Calculated properties

Ga2AlP2As (Imm2), (010) surface, 7.8 Å film; PBE0@PBE; calculated minimum direct band gap: 3.072 eV
(110) orthorhombic WMoSi4 surface (Cmme), thickness t = 5.9 Å; PBEsol; N(E) within ~0.2 eV of EF: 0.541 states/eV per atom
Ba2Sr2BiSb (Imm2); HSE06; calculated energy gap: 0.00 eV
B2 AuMg (Pm-3m), neutral Mg monovacancy, periodic cell with 32 atoms; PBEsol; average nearest-neighbor outward relaxation at the defect site: -0.042 angstrom; maximum atomic displacement in the host lattice: 0.042 angstrom
In2Ga3PAs4 (I-4m2), (100) surface, 8.2 Å film; TPSS; E_vac − E_CBM: 3.88 eV
monoclinic aluminum phosphate (P21); PBEsol; E_form: -2.70 eV atom⁻¹; vs measured: AlPO4 (hexagonal, P3121): formation enthalpy = -1733 kJ/mol (298 K)
monoclinic In4HfGeSi2O14 (Cm); mBJ; me*: 0.45 m_e
rhombohedral Sb (R-3m), (10-11) surface, 10.8 Å film; optB86b-vdW; E_vac − EF: 4.70 eV; vs measured: Sb (R-3m): work function = 4.55 eV (polycrystal, preferred literature value)
trigonal MgZn3O4 (P3m1), neutral Li at an interstitial site, 32-atom supercell, elemental reference states; MACE-MPA-0 (machine-learned potential); ΔEf: 0.08 eV
(001) rock-salt aluminum arsenide surface (Fm-3m), thickness t = 13.1 Å; LDA (VWN) (remark: doubtful); N(E) within ~0.2 eV of EF: 0.416 states/eV per atom
MgZnO2 (Cmmm), (010) surface, 11.6 Å film; LDA; avg. NN distance rNN: 1.898 angstrom; film thickness measured between the outermost atomic centers: 10.65 angstrom; shortest interatomic distance: 1.872 angstrom
(110) tetragonal LaPtGe surface (I41md), thickness t = 4.5 Å; PBEsol; N(E) within ~0.2 eV of EF: 0.510 states/eV per atom
(11-20) rhombohedral PbCdSSe surface (R3m), thickness t = 8.3 Å; PBE; surface formation energy: 0.22 J/m2
tetragonal Co3Ni (P4/mmm); vdW-DF-cx; magnetic moment: 1.36 μB per atom
α-beryllium bromide; r2SCAN+D3(BJ); cell volume per atom: 26.5 Å3/atom; vs measured: volume = 26.77 Å³/atom (diffraction)
tetragonal TaNbS8 (P422); WC (remark: doubtful); N(E) within ~0.4 eV of EF: 0.245 states/eV per atom